Simulation summary

According to PBE+D3, KNaH2Te2 (Pm) (+3.6% uniaxial strain along [010], other dimensions held) has a theoretical direct gap E<sub>g</sub>,dir of 2.125 eV.
When Cu2ZnSnSe4 (kesterite, I-4) at ambient pressure is measured, the band gap is 1.0 eV (approximate value). At the PBE0 level, stannite-type copper zinc tin selenide (at 8 GPa) shows a theoretical direct gap E<sub>g</sub>,dir of 1.525 eV.
When unstrained SnO2 (P42/mnm) is measured, the band gap is 3.5 eV (approximate). According to PBEsol, tetragonal rutile tin(IV) oxide (-1% uniaxial strain along [100]) has a theoretical direct gap E<sub>g</sub>,dir of 0.904 eV.
According to PBE, BaSr2Zr3O9 (P4/mmm) has a theoretical direct gap E<sub>g</sub>,dir of 3.515 eV.
At the PBE level, tetragonal Hf<sub>2</sub>SrBaO<sub>6</sub> (P4/mmm) shows a theoretical direct gap E<sub>g</sub>,dir of 3.777 eV.
At the r2SCAN level, Zn3SeTe2 (P3m1) (+2% biaxial strain in the (0001) plane) shows a theoretical direct gap E<sub>g</sub>,dir of 1.183 eV.
According to PBEsol, orthorhombic bismuth scandium oxide (BiScO<sub>3</sub>) (Pnma) (-1.5% uniaxial strain along [100]) has a theoretical direct gap E<sub>g</sub>,dir of 2.805 eV.
According to GW (G₀W₀@PBE), monoclinic MoWO<sub>4</sub> (Cm) has a theoretical direct gap E<sub>g</sub>,dir of 2.195 eV.
According to HSEsol, ScGa2Y3N6 (Cm) has a theoretical direct gap E<sub>g</sub>,dir of 2.786 eV.
At the PBE0@PBE level, monoclinic Al<sub>8</sub>Te<sub>2</sub>Se<sub>3</sub>S<sub>3</sub> (Cm) (-1.5% biaxial strain in the (100) plane) shows a theoretical direct gap E<sub>g</sub>,dir of 2.366 eV.
At the PBE0@PBE level, cubic perovskite CsCdF3 (Pm-3m) (+1% uniaxial strain along [110]) shows a theoretical direct gap E<sub>g</sub>,dir of 7.465 eV.
At the PBE+D3 level, sinoite (disilicon dinitride oxide) (at 5 GPa) shows a theoretical direct gap E<sub>g</sub>,dir of 6.202 eV.
Experimentally, unstrained ZnGeN2 (beta-NaFeO2-type orthorhombic, Pna21) has a band gap of 3.4 eV (powder, UV-vis diffuse reflectance). According to HSE06@PBE, rhombohedral zinc germanium dinitride (ZnGeN<sub>2</sub>) (R-3m) (+1.5% biaxial strain in the (10-10) plane, other dimensions held) has a theoretical direct gap E<sub>g</sub>,dir of 1.949 eV.
According to HSE06, monoclinic SiGe<sub>5</sub>P<sub>8</sub> (Pm) has a theoretical direct gap E<sub>g</sub>,dir of 0.475 eV.
In experiments on unstrained CsBr (CsCl type, Pm-3m), the band gap is 7.3 eV (mostly low-temperature values). At the PBEsol level, cubic caesium bromide (CsBr) (Fm-3m) (on the lattice of CsCl) shows a theoretical direct gap E<sub>g</sub>,dir of 4.644 eV.
According to LDA, trigonal NaSbCl2I2 (P3m1) (P = 3 GPa) has a theoretical direct gap E<sub>g</sub>,dir of 1.481 eV.